Computed values

Q: What does DFT-PBE give for zinc oxide (P63mc, No. 186)?
A: The harmonic mean of the directional hole effective masses is 0.369 m_0.
When ZnO (wurtzite, P63mc) is measured, the hole mass is 0.59 m_e (single value).

Q: What does PBE+U give for Na2MgCoF6 (P4/mmm)?
A: The E_form is -3.01 eV per atom.

Q: What does DFT-PBEsol give for SnSi5 (P3m1, No. 156) (+2.4% biaxial strain in the (0001) plane, other dimensions held) (remark: without LO-TO splitting)?
A: The ω_max(Γ) is 470 cm⁻¹.

Q: What does DFT-PBE give for B4 magnesium sulfide?
A: The lowest optical phonon frequency at Γ (imaginary shown as negative) is 88.94 cm⁻¹.

Task: estimate the DFT-PBE result for In3AlN2As2 (Pm, No. 6).
Answer: D(E) averaged from about 0.2 eV below to about 0.2 eV above EF 0.099 states/eV per atom

Q: What does rigid-ion Morse (force field) give for TiZrCa2O6 (P4/mmm, No. 123)?
A: The average volume per atom is 12.7 Å3/atom.

Task: estimate the DFT-r2SCAN result for SrH2GeO4 (I-42d, No. 122).
Answer: unit cell dimension a 7.338 Å, c lattice constant 6.731 Å, density 4.146 g/cc and mean nearest-neighbour (NN) spacing 1.451 Å

Task: estimate the DFT-PBE result for Zn2Co9La (R-3m, No. 166).
Answer: unit cell dimension a 4.899 Å and c lattice constant 23.23 Å

Q: What does SevenNet-l3i5 (machine-learned potential) give for Mn2Co4HgGe (R-3m) (remark: without LO-TO splitting)?
A: The ω_max(Γ) is 285 cm⁻¹.

Task: estimate the PBE+U result for Ni2Mg3O6 (R-3c, No. 167).
Answer: average volume per atom 10.0 Å3/atom

Q: What does DFT-PBEsol give for HfTiCrN3 (Imm2, No. 44)?
A: The unit cell dimension a is 3.039 Å, the cell length b is 4.317 Å, the c lattice constant is 9.006 Å, the density is 9.006 g/cc, the mean nearest-neighbour (NN) spacing is 2.090 Å and the minimum first-shell distance around Hf is 2.155 Å.

Q: What does DFT-r2SCAN give for Re3B (Cmcm, No. 63) (-1% biaxial strain in the (001) plane)?
A: The unit cell dimension a is 2.872 Å, the cell length b is 9.258 Å, the c lattice constant is 7.362 Å, the density is 19.32 g/cc, the mean nearest-neighbour (NN) spacing is 2.215 Å and the minimum first-shell distance around B is 2.202 Å.
In the lab, Re3B (Cmcm) shows a = 2.89, b = 9.313, c = 7.258 Å (diffraction, on the paper's own axes). In the lab, unstrained Re3B (Cmcm) shows a density of 19.66 g/cm³ (X-ray density).

Task: estimate the DFT (LDA) result for Fe2PtNi (Pmmm).
Answer: net spin moment 1.58 Bohr magnetons per atom

Task: estimate the DFT-r2SCAN result for PbSi3C2Ge2 (Cmm2).
Answer: E_form 0.45 eV per atom

Task: estimate the DFT-PBEsol result for AlCuAgPt (Pmmm, No. 47) (+0.5% uniaxial strain along [010]).
Answer: average volume per atom 14.2 Å3/atom

Q: What does PET-MAD-S 1.6 (machine-learned potential) give for Ta4GeC3 (P-43m)?
A: The lowest optical phonon frequency at Γ (imaginary shown as negative) is 96.75 cm⁻¹.